Simulation summary

NbSiO4 in I4_1/amd
functional: DFT (PBE)
shear modulus: 84 GPa
Young's modulus of elasticity: 219 GPa

SrMg2N2 in P-3m1
functional: r2SCAN, harmonic
lowest zone-center optical phonon frequency from r2SCAN (imaginary modes shown as negative): 139 cm⁻¹
r2SCAN frequency of the highest-lying Γ phonon before the LO-TO correction: 509 cm⁻¹
min. cell-doubling phonon freq. (r2SCAN, imaginary as negative): 90 cm⁻¹
largest imaginary phonon frequency (r2SCAN, given as negative, 0 if none): 0 cm⁻¹
upper limit of the r2SCAN phonon spectrum: 604 cm⁻¹
mode-averaged phonon frequency ω_avg from the r2SCAN meta-GGA: 322 cm⁻¹

Zr5MnPb3 in P6_3/mcm
functional: r2SCAN meta-GGA
largest local moment: 1.94 μ_B
volume magnetization μ0M: 0.00 T
magnitude of the spin polarisation of the Fermi-level density of states: 0.0 %
min(E_non-FM) − EFM: -10 meV per magnetic atom

GdScSi in P4/nmm
functional: r2SCAN+rVV10
largest local moment: 7.37 μ_B
volume magnetization μ0M: 1.49 T
magnitude of the spin polarisation of the Fermi-level density of states: 40 %
min(E_non-FM) − EFM: 16 meV per magnetic atom

AuTeBr8 in P-1, compare: elements
functional: DFT (PBEsol)
volume calculated with the PBEsol functional: 33.61 Å³ per atom
E_f (PBEsol): -0.229 eV atom⁻¹
experiment: volume 33.77 Å³/atom (diffraction)

HfMn2 in Fd-3m
functional: DFT (PBE)
K0: 192 GPa

Mg3Hf3Os2In2 in P4/mmm
functional: r2SCAN meta-GGA
ρ_calc: 9.86 g cm⁻³
E_hull (compound itself excluded from the hull): 61 meV per atom
cohesive energy of the solid: 4.87 eV atom⁻¹
density of states at the Fermi energy: 0.46 per eV per atom

tetragonal LaOF
functional: HSE06 hybrid DFT
calculated band gap Eg: 6.1 eV

KAlSCl2 in Ima2
functional: r2SCAN meta-GGA
average volume per atom: 28 Å³ per atom

RbAl2NbO6 in P-31m
functional: r2SCAN+rVV10
Debye sound velocity: 1.86 km/s
maximum speed of sound in any direction: 8.42 km/s
minimum sound velocity over all directions: 0.74 km/s
acoustic impedance Z (polycrystal): 19.7 MRayl
Cahill minimum thermal conductivity κ_min at room temperature: 0.90 W/(m K)

LaPaO4 in I41/amd
functional: the learned potential PET-MAD
relative energy ΔE of the lowest-energy competitor found (crystal = 0, both optimised only with a machine-learning force field): -28 meV per atom

Sr3Fe2O5(OH)2 in I4/mmm
functional: DFT (PBE)
magnetization M: 0.0 μ_B/atom

CdZnCl4 in P2/c
functional: r2SCAN+rVV10
E_f: -1.4 eV atom⁻¹

Sm3AgC in Pm-3m
functional: r2SCAN meta-GGA
remark: 4f moments left out; the magnetic order is undecided
largest local moment: 0.10 μ_B
volume magnetization μ0M: 0.07 T
magnitude of the spin polarisation of the Fermi-level density of states: 28 %
min(E_non-FM) − EFM: 1 meV per magnetic atom

Ra4Bi2O in I4/mmm
functional: HSE06 hybrid DFT
magnetization M: 0.0 μ_B/atom

CrTaO4 in P2/c
functional: r2SCAN meta-GGA
largest local moment: 2.42 μ_B
volume magnetization μ0M: 0.00 T
min(E_non-FM) − EFM: -1.3 meV per magnetic atom

LaCrReO6 in F-43m
functional: r2SCAN meta-GGA
E_f: -2.5 eV atom⁻¹

KVH3 in Pm-3m
functional: DFT (PBE)
E_f: 0.0 eV atom⁻¹

KBaAsO4 in Pnma
functional: G0W0 from r2SCAN
lowest direct Eg^QP (G0W0 from r2SCAN): 7.22 eV
r2SCAN-based G0W0 direct–fundamental gap difference: 0.00 eV

Cs2NaP7 in P1
functional: r2SCAN meta-GGA
magnetization M: 0.0 μ_B/atom

Li2Hg3ZnO4 in Pmm2
functional: r2SCAN meta-GGA
magnetization M: 0.0 μ_B/atom

CsAgMnO3 in P2_1/m
functional: HSE06 hybrid DFT
magnetization M: 0.0 μ_B/atom

vacancy-ordered layered perovskite Cs3Bi2Br9
functional: HSE06 with spin-orbit coupling
calculated band gap Eg: 2.2 eV
experiment: optical gap 2.58 eV (layered vacancy-ordered triple perovskite, powder, 300 K, diffuse reflectance)

Hf5CuGe3 in P6_3/mcm
functional: r2SCAN meta-GGA
E_f: -0.6 eV atom⁻¹

BaCrSeS in P21/m
functional: DFT (PBE)
E_f: -1.3 eV atom⁻¹

Tl2AgFeF6 in P4/m
functional: r2SCAN meta-GGA
magnetization μ_0M (r2SCAN): 0.00 T

SrZnSbH in Cm
functional: HSE06 hybrid DFT
E_f: -0.7 eV atom⁻¹

CaSb2Br2 in R-3m
functional: HSE06 hybrid DFT
calculated band gap Eg: 2.0 eV

PdICl in P3m1
functional: r2SCAN+rVV10
magnetization M: 0.0 μ_B/atom

Li2SiAs2 in P2_12_12_1
functional: r2SCAN meta-GGA
E_f: -0.5 eV atom⁻¹

Li2BeO2 in I-42d
functional: r2SCANh
calculated min. direct gap: 7.41 eV
ρ_calc: 2.38 g cm⁻³
E_hull (compound itself excluded from the hull): -9 meV per atom

SrCaFe2O5 in Cc
functional: r2SCAN+U
E_f: -2.4 eV atom⁻¹